Simulation summary

| Crystal | Space group | System | Theory | κ_ph ∥ c (300 K, BTE, r2SCAN) [W/m-K] | expt. |
|---|---|---|---|---|---|
| SrLaAlSiO6 | F-43m | temperature: 300 | r²SCAN | 13.16 | - |
| Na2ZnPbSn4 | P1 | temperature: 300 | r²SCAN | 0.71 | - |
| ReTeS | F-43m | temperature: 300 | r²SCAN+rVV10 | 13.09 | - |
| ordered ZnSn0.5Ge0.5P2 | I-4 | temperature: 300 | r²SCAN+rVV10 | 33.84 | - |
| ZnGa2GeN4 | I-42m | temperature: 300 | r²SCAN | 91.89 | - |
| RhSnSbO6 | P42nm | temperature: 300 | r²SCAN | 43.56 | - |
| SrHfTaVCo2RuSb4 | R3m | temperature: 300 | r²SCAN | 3.54 | - |
| PtSiS | P213 | temperature: 300 | r²SCAN+rVV10 | 45.03 | - |
| BP | R3m | temperature: 300 | r²SCAN+rVV10 | 325.78 | BP (F-43m): thermal conductivity 490 W/(m K) (295 K, time-domain thermoreflectance) |
| GeSbSe | Pnna | temperature: 300 | r²SCAN+rVV10 | 0.56 | - |
| ZnGaAlO4 | Imma | temperature: 300 | r²SCAN | 23.49 | - |
| ordered PbAs0.25P0.75 | P-3 | temperature: 300 | r²SCAN+rVV10 | 0.63 | - |